Computed values

We ran GGA-PBEsol on Al5Ru3 (Pmm2, orthorhombic) and found that its Debye temperature from elastic constants is 456.0 K. When SnCdNaKS4 (I-4, tetragonal) is calculated with GGA-PBEsol, the Debye temperature from elastic constants is 194.1 K. When Ba3RaPd2O6 (C2) is calculated with PET-MAD-S 1.6 (machine-learned potential), the Debye temperature from elastic constants is 312.9 K. We ran GGA-PBEsol on GaAgY (P-6m2, hexagonal) and found that its Debye temperature from elastic constants is 301.2 K. We ran EAM (force field) on Ag8Au3Cu (C2/m, monoclinic) and found that its Debye temperature from elastic constants is 222.9 K. We ran GGA-PBEsol on In5Ti3 (Pmmm, orthorhombic) and found that its Debye temperature from elastic constants is 317.8 K. We ran r2SCAN meta-GGA on CdKCs2F6 (C2/m, monoclinic) (remark: doubtful) and found that its Debye temperature from elastic constants is 225.2 K. We ran GGA-PBEsol on Hf2NbSn (P4/mmm) and found that its Debye temperature from elastic constants is 264.7 K. We ran GGA-PBEsol on Cu3AgNi (Imm2, orthorhombic) and found that its Debye temperature from elastic constants is 324.4 K. When Al2GaIrSc3Ge2 (Amm2, orthorhombic) is calculated with GGA-PBEsol, the Debye temperature from elastic constants is 444.9 K. We ran GGA-PBEsol on Mo7Ta (Cmmm, orthorhombic) and found that its Debye temperature from elastic constants is 424.8 K. When Ga2In3PAs4 (Imm2, orthorhombic) is calculated with GGA-PBEsol, the Debye temperature from elastic constants is 278.1 K. We ran GGA-PBEsol on Al5ScN6 (P3m1, trigonal) and found that its Debye temperature from elastic constants is 768.1 K. We ran PET-OMAD-S (machine-learned potential) on Ga5N2P3 (Imm2, orthorhombic) and found that its Debye temperature from elastic constants is 452.5 K. When Zn2NaRbP2 (P-3m1, trigonal) is calculated with GGA-PBEsol, the Debye temperature from elastic constants is 326.0 K. We ran GGA-PBEsol on Ba4SbCl5 (Immm) and found that its Debye temperature from elastic constants is 176.1 K. We ran GGA-PBEsol on Ga8P3As4Sb (Pm, monoclinic) and found that its Debye temperature from elastic constants is 349.6 K. When ZnAl2TiO6 (R3) is calculated with GGA-PBEsol, the Debye temperature from elastic constants is 727.0 K. When Sc4BS3 (Cmmm, orthorhombic) is calculated with HSE06 hybrid DFT, the Debye temperature from elastic constants is 597.5 K. When Bi2PtSr (Cmmm, orthorhombic) is calculated with HISS, the Debye temperature from elastic constants is 154.0 K. In experiments on Bi2PtSr (orthorhombic LuNiSn2-type, Pnma), the Debye temperature is 173 K (ceramic, calorimetric, low-temperature heat capacity). We ran vdW-DF2 on SbAlF6 (R-3, rhombohedral) and found that its Debye temperature from elastic constants is 370.9 K. We ran HSE06 hybrid DFT on TiHf2Mg (P4/mmm, tetragonal) and found that its Debye temperature from elastic constants is 298.5 K. When AuNi2Si (P4/mmm, tetragonal) is calculated with HSE06 hybrid DFT, the Debye temperature from elastic constants is 313.7 K. We ran PET-OMat-S (machine-learned potential) on Mn8B3C (P422, tetragonal) and found that its Debye temperature from elastic constants is 613.9 K. We ran HSE06 hybrid DFT on Cu2Ni3Ge (Cmmm, orthorhombic) and found that its Debye temperature from elastic constants is 404.4 K. When ordered InP0.75Sb0.25 (Amm2, orthorhombic) is calculated with PET-MAD-S 1.6 (machine-learned potential), the Debye temperature from elastic constants is 248.9 K. We ran PET-OMat-S+D3(BJ) (machine-learned potential) on ordered GaP0.8As0.2 (Imm2, orthorhombic) and found that its Debye temperature from elastic constants is 398.1 K. We ran GGA-PBEsol on TaW3N4 (Amm2) and found that its Debye temperature from elastic constants is 536.7 K. We ran GGA-PBEsol on ordered CdS0.4Te0.6 (Imm2, orthorhombic) and found that its Debye temperature from elastic constants is 178.1 K. When orthorhombic PbCl2 (at a pressure of 2 GPa) is calculated with r2SCAN meta-GGA, the Debye temperature from elastic constants is 173.7 K. In experiments on PbCl2 (orthorhombic, Pnma) at ambient pressure, the Debye temperature is 148.7 K (298 K, from elastic constants, from Hill average velocities, Brillouin scattering elastic constants). We ran HSE06 hybrid DFT on Ag4PtCu (C2/m, monoclinic) and found that its Debye temperature from elastic constants is 229.9 K. When NaSbTe2 (R3m) is calculated with GGA-PBEsol, the Debye temperature from elastic constants is 172.3 K.